rhombohedral La3Ni7Rh2 [R-3m] was studied in DFT-r2SCAN, where its formation energy per atom equals -0.30 eV atom⁻¹.

monoclinic Lu4Sc2C3S3 [C2/c] was studied in DFT-r2SCAN, where its formation energy per atom equals -1.53 eV atom⁻¹.

orthorhombic Y5Si2Se2 [Cmce] was studied in DFT-r2SCAN, where its formation energy per atom equals -1.30 eV atom⁻¹.

C16H15NO5S [P-1] was studied in r2SCAN+rVV10, where its formation energy per atom equals -0.25 eV atom⁻¹.

Within DFT-r2SCAN, ScPd5As [P4/mmm] is found to have a formation energy per atom of -0.73 eV atom⁻¹.

Within DFT-r2SCAN, tetragonal Pd12Pt3Cu [P4/mmm] is found to have a formation energy per atom of -0.03 eV atom⁻¹.

Within DFT-r2SCAN, tetragonal Sc2PtIn8 [P4/mmm] is found to have a formation energy per atom of -0.44 eV atom⁻¹.

Within r2SCAN+U+rVV10, monoclinic V2I3Br [C2/m] is found to have a formation energy per atom of -0.87 eV atom⁻¹.

Within DFT-r2SCAN, orthorhombic Fe3Rh4Al [Pmmm] is found to have a formation energy per atom of -0.46 eV atom⁻¹.

Within DFT-r2SCAN, orthorhombic Zr5Ga6 [Cmmm] is found to have a formation energy per atom of -0.69 eV atom⁻¹.

Within DFT-r2SCAN, orthorhombic ZrTaC [Pmmn] is found to have a formation energy per atom of -0.61 eV atom⁻¹.

Within r2SCAN+U, orthorhombic KMnAlF6 [Pnma] is found to have a formation energy per atom of -3.44 eV atom⁻¹.

orthorhombic MoPdPt [Pnma] was studied in DFT-r2SCAN, where its formation energy per atom equals -0.25 eV atom⁻¹.

monoclinic Cu3Ag [C2/m] was studied in DFT-r2SCAN, where its formation energy per atom equals 0.10 eV atom⁻¹.

trigonal Hf8C3P2N3 [P-3m1] was studied in DFT-r2SCAN, where its formation energy per atom equals -1.43 eV atom⁻¹.

Within r2SCAN+rVV10, monoclinic InSn5Se6 [C2/m] is found to have a formation energy per atom of -0.44 eV atom⁻¹.

Within DFT-r2SCAN, orthorhombic LaCu6Zn6 [Immm] is found to have a formation energy per atom of -0.16 eV atom⁻¹.

Within DFT-r2SCAN, hexagonal RuAl5 [P-62m] is found to have a formation energy per atom of -0.33 eV atom⁻¹.

orthorhombic potassium fluoroberyllate [Pnma] was studied in DFT-r2SCAN, where its formation energy per atom equals -3.32 eV atom⁻¹.

rhombohedral Zr3TiZn8 [R3m] was studied in DFT-r2SCAN, where its formation energy per atom equals -0.35 eV atom⁻¹.

Within DFT-r2SCAN, tetragonal ScCoRuP2 [I-4m2] is found to have a formation energy per atom of -0.96 eV atom⁻¹.

Within r2SCAN+U, FePaMoO6 [P-31c] is found to have a formation energy per atom of -2.49 eV atom⁻¹.

BaEu [P4/nmm] was studied in DFT-r2SCAN, where its formation energy per atom equals 0.02 eV atom⁻¹.

Within DFT-r2SCAN, tetragonal MoMnGa [I4mm] is found to have a formation energy per atom of -0.06 eV atom⁻¹.

Sr2CoFeO6 [I4/mmm] was studied in r2SCAN+U, where its formation energy per atom equals -2.06 eV atom⁻¹.

monoclinic Na2Al2As3 [P21/c] was studied in DFT-r2SCAN, where its formation energy per atom equals -0.64 eV atom⁻¹.

ErAgP2Se6 [P-31c] was studied in r2SCAN+rVV10, where its formation energy per atom equals -0.67 eV atom⁻¹.

In experiments on Ca2ZnN2 (I4/mmm), the formation enthalpy is -379 kJ/mol (298 K, calorimetry). monoclinic Ca2ZnN2 [C2/m] was studied in DFT-r2SCAN, where its formation energy per atom equals -0.77 eV atom⁻¹.

trigonal YbRe2O8 [P-3m1] was studied in r2SCAN+rVV10, where its formation energy per atom equals -2.18 eV atom⁻¹.

monoclinic Au4GaBi [C2/m] was studied in DFT-r2SCAN, where its formation energy per atom equals -0.01 eV atom⁻¹.

tetragonal titanium oxydifluoride [P4/mmm] was studied in DFT-r2SCAN, where its formation energy per atom equals -3.46 eV atom⁻¹.

monoclinic Na5YbNbP4 [Cc] was studied in DFT-r2SCAN, where its formation energy per atom equals -0.79 eV atom⁻¹.